Computed values

According to PBE, Sc₃TlB (Pm3̄m) has an atomic volume of 21 Å³/atom. Experiment gives it a volume of 18.47 Å³/atom (diffraction).
At the r²SCAN level, Cs₂Au₂ZnAs₂ (C2/m) shows an atomic volume of 38 Å³/atom.
At the r²SCAN+rVV10 level, In(OH)₂F (Cc) shows an atomic volume of 10 Å³/atom.
According to r²SCAN, HfTa₂B₆ (P6/mmm) has an atomic volume of 9 Å³/atom.
At the r²SCAN level, CsTaTe3 (Ima2) shows an atomic volume of 39 Å³/atom.
According to r²SCAN+U, Cs₂Rb₂NiO₅ (P1̄) has an atomic volume of 23 Å³/atom.
At the r²SCAN level, Hf₄In₃ (P6/mmm) shows an atomic volume of 22 Å³/atom.
According to PBE, Ni2NbAl (Fm-3m) has an atomic volume of 13 Å³/atom.
At the r²SCAN+rVV10 level, K2NiF4-type Sr₂FeO₄ shows an atomic volume of 13 Å³/atom.
According to r²SCAN+rVV10, PrThSbSe (R3m) has an atomic volume of 29 Å³/atom.
According to r²SCAN+U, Sr₃V₂P₂O₆ (C2/m) has an atomic volume of 17 Å³/atom.
According to r²SCAN+D3, LuAlO₃ perovskite has an atomic volume of 10 Å³/atom.